DFT results

With PBEsol, we obtain for a neutral yttrium interstitial (Y_i) in CuNi4Y2As3 [P-4m2] (supercell size: 30 atoms) a density of states within about 0.4 eV of the Fermi level of 0.497 states/eV per atom.
With HSE06, we obtain for a neutral rhodium-on-cobalt antisite defect (Rh_Co) in Al3CoRh2 [P4/mmm] (relative to the pure elements, supercell of 24 atoms) (remark: doubtful: it includes the strain energy of another functional's geometry) a formation energy of -1.70 eV.
Calculations on the (10-10) surface plane of AlAg5 [P-62m] (slab thickness = 17.1 Å) with HSE06 yield a theoretical band gap of 0.00 eV.
With GW (G0W0@r2SCAN), we obtain for the (10-11) surface plane of ilmenite-type magnesium metagermanate [R-3] (slab thickness = 8.2 Å) a theoretical band gap of 5.49 eV. Experimentally, bulk MgGeO3 (Pbca) has an optical gap of 5.68 eV (polycrystal, 295 K, diffuse reflectance).
With PBEsol, we obtain for the (001) surface plane of GaAlCl4 (gallium(I) tetrachloroaluminate) [P21/c] (slab thickness = 4.7 Å) an ionization energy of 6.97 eV.
With r2SCAN+rVV10, we obtain for AgMg7Si4 [Cm] (intermediate defect pair) a density of states within about 0.4 eV of the Fermi level of 0.266 states/eV per atom.
Calculations on MoNbHf4N6 [Amm2] with r2SCAN+SOC yield a theoretical band gap of 0.00 eV.
With HSE06, we obtain for the (100) surface plane of CuLuAs2 [P4/nmm] (slab thickness = 7.6 Å) (remark: doubtful: it includes the strain energy of another functional's geometry) a surface energy of 1.22 J/m².
Calculations on Ga substituting for Si in petedunnite (CaZnSi2O6) [C2/c] (1 in 8) with r2SCAN+rVV10 yield a net spin moment of the cell of 1 μB and a largest spin moment on one atom of 0.345 μB.
With PBEsol, we obtain for the (100) surface plane of Ag5Pd2La4 [P2/m] (slab thickness = 22.1 Å) a surface energy of 0.98 J/m².
Calculations on the (11-20) surface plane of ZnNiIrBa [R3m] (slab thickness = 6.4 Å) with HSE06 (remark: doubtful: it includes the strain energy of another functional's geometry) yield a surface energy of 0.97 J/m².
Calculations on Al2CuIr2FeTi2 [P-4m2] with r2SCAN yield a lattice constant a of 4.239 Å and a lattice constant c of 6.020 Å.
With DD-r2SCANH, we obtain for CdCu2SiS2Se2 [C2] a theoretical widest gap near the Fermi level of 1.976 eV and a theoretical gap between filled and empty levels of 1.976 eV.
With RS-DDH, we obtain for a sodium-for-lithium substitution (Na_Li) in ferroelectric lithium metatantalate [R3c] (1 in every 8 substituted) a theoretical widest gap near the Fermi level of 5.708 eV and a theoretical gap between filled and empty levels of 5.708 eV. When undoped LiTaO3 (R3c) is measured, the band gap is 4.8 eV (powder, UV-vis diffuse reflectance).
With r2SCAN, we obtain for a neutral zirconium-on-silver antisite defect (Zr_Ag) in AlAgZr2 [P4/mmm] (supercell size: 32 atoms) a density of states within about 0.4 eV of the Fermi level of 0.754 states/eV per atom.
With DD-RSH-CAM, we obtain for a nitrogen-for-oxygen substitution (N_O) (site 3 of 4) in ZrSrGe2O7 [C2] (1 in every 21 substituted) a theoretical widest gap near the Fermi level of 4.936 eV, a theoretical gap between filled and empty levels of 4.936 eV, a net spin moment of the cell of 1 μB and a largest spin moment on one atom of 0.617 μB.
With LDA, we obtain for ScTa8 [I4/mmm] a density of states within about 0.4 eV of the Fermi level of 1.399 states/eV per atom.
With PBEsol, we obtain for the (11-20) surface plane of ZnIr3 [P-6m2] (slab thickness = 8.2 Å) a work function of 4.89 eV.
With PBEsol, we obtain for the (001) surface of KSbF6 [Fm-3m] (4.5 Å film) an electron affinity of 3.92 eV.
With PBEsol, we obtain for GaCo2Y2 [P4/mbm] (remark: doubtful: it relaxed to a cell whose proportions differ from the given one's by over 8%) a density of states within about 0.4 eV of the Fermi level of 0.933 states/eV per atom, a spin polarisation near the Fermi level of -11.32 % and a largest spin moment on one atom of 0.382 μB.
With PET-OMat-S (machine-learned potential), we obtain for CaSr3Ge2S8 [C2] a transverse speed of sound in a polycrystal of 2.540 km/s and an elastic Debye temperature of 279.2 K.
With PET-MAD-S 1.6 (machine-learned potential), we obtain for a neutral gold-on-niobium antisite defect (Au_Nb) in AuPt9Nb2 [P4/mmm] (relative to the pure elements, supercell of 24 atoms) a formation energy of 2.78 eV.
With PBEsol, we obtain for the (100) surface plane of NiRb2Cl5 [I4mm] (slab thickness = 14.1 Å) a surface energy of 0.14 J/m².
Calculations on a tin-for-phosphorus substitution (Sn_P) (next to 2 Al and 2 B) in Al3BP3As [Pmm2] (1 in every 12 substituted) with GW (G0W0@HSE06) yield a theoretical widest gap near the Fermi level of 0.513 eV and a theoretical gap between filled and empty levels of 0.513 eV.
With r2SCAN, we obtain for CrPt5 [P4/mmm] a volume of 15.0 Å³ per atom.
Calculations on the (010) surface plane of MoZrSi [Pnma] (slab thickness = 7.0 Å) with r2SCAN+SOC yield a surface energy of 2.59 J/m².
Calculations on Hf substituting for Hg in cinnabar (HgS) [P3221] (1 in 12) with r2SCAN+rVV10 yield a lattice constant a of 4.020 Å, a lattice constant c of 9.870 Å, a mean distance from the doped site to its 2 nearest neighbours of 2.499 Å and a change in volume per atom of 2.057 %.
Calculations on a selenium-for-tin substitution (Se_Sn) (6-fold site) in Sn3O4 (tritin tetraoxide) [P21/c] (1 in every 12 substituted) with HSE06 yield a theoretical widest gap near the Fermi level of 1.962 eV and a theoretical gap between filled and empty levels of 1.962 eV. In experiments on Sn3O4 (P21/c), the band gap is 2.46 eV (powder, nanostructure, UV-vis diffuse reflectance).
With PBEsol, we obtain for GaPd2Mn [I4/mmm] a formation energy of -0.45 eV per atom. As measured, GaPd2Mn (L21, Fm-3m) has a formation enthalpy of -218 kJ/mol.
With LDA, we obtain for a (110) film of NiAl5 (about 8 Å thick, with Cu for the outermost Al) a density of states within about 0.2 eV of the Fermi level of 0.399 states/eV per atom.
Calculations on a cadmium-for-thallium substitution (Cd_Tl) in TlKI2 [R-3m] (1 in every 7 substituted) with SevenNet-l3i5 (machine-learned potential) yield a substitution energy of 1.02 eV.
Calculations on a carbon-for-germanium substitution (C_Ge) in pyrite-type GeN2 (1 in every 16 substituted) with r2SCAN yield a substitution energy of 5.71 eV.